DFT-PBE predicts that La₇Pt₃ [P6₃mc] has a V/N of 31 Å^3/atom.
DFT (r2SCAN) predicts that Pd₂Cu [I4/mmm] has a V/N of 14 Å^3/atom.
DFT (r2SCAN) gives MoOs₂B [P6̄m2] a V/N of 13 Å^3/atom.
DFT-PBE gives Fe₄O₃Br₆ [R3m] a V/N of 40 Å^3/atom.
r²SCAN+U predicts that PbFe4O2F10 [Amm2] has a V/N of 14 Å^3/atom.
DFT (r2SCAN) gives BaGaSnBi [I4/mmm] a V/N of 32 Å^3/atom.
r²SCAN+U predicts that CoO₂ [I4₁/amd] has a V/N of 10 Å^3/atom. Measurements on CoO2 (Cm) find a volume of 10.12 Å³/atom (diffraction).
r²SCAN0 gives Fr2NaLaCl6 [Fm-3m] a V/N of 34 Å^3/atom.